DFT results

[DFT (r2SCAN)] LiNbFeSn (F-43m), -0.5% biaxial strain in the (001) plane: energy difference ΔE with respect to the unstrained lattice = 0.750 meV/atom, average of the two in-plane principal stresses (tension taken as positive) = -1.476 GPa
[PET-OMat-S (machine-learned potential)] Fe4NiGa2 (R-3m): c44 = 56.83 GPa, Poisson's ratio νH in the Hill approximation = 0.310, vL (polycrystal) = 5.293 km/s, aggregate shear-wave velocity VS = 2.779 km/s, elastic Debye temperature θD = 403.6 K
[DFT-PBEsol] Sr3SiO (Pnma): computed Eg (direct) = 0.290 eV [lab value: band gap = 0.84 eV (powder, diffuse reflectance)]
[DFT (r2SCAN)] trigonal Au4In3Sn2Sb (P3m1, No. 156): formation energy per atom = -0.18 eV per atom
[hybrid DFT (HSE06)] Ti2RuNi2Pt5 (P4/mmm), on the lattice of Ti2RuNi2Al5: computed bandgap = 0.00 eV
[PET-MAD-S 1.6 (machine-learned potential)] A15 Nb3Al (Pm-3n), -0.5% uniaxial strain along [001]: volume = 17.5 Å³ per atom
[MACE-MPA-0 (machine-learned potential)] cubic ScNi2 (Fd-3m, No. 227): vL (polycrystal) = 5.772 km/s, aggregate shear-wave velocity VS = 3.111 km/s, elastic Debye temperature θD = 432.5 K
[DFT (LDA)] C40 VSi2 (P6422): volume = 12.3 Å³ per atom [lab value: volume = 12.82 Å³/atom (diffraction)]
[HSE12] Zr3CP (Cmcm): volume = 16.4 Å³ per atom
[PET-OMat-S (machine-learned potential)] tetragonal Mg2HgS2Te (I-4m2, No. 119): formation energy per atom = -0.78 eV per atom
[HSE12s] Au6BBi2 (Fm-3m), on the lattice of Pd6BBi2: computed bandgap = 0.00 eV
[optPBE-vdW] KCu4As3 (P4/mmm): N(E) within ~0.2 eV of EF = 0.520 states/eV per atom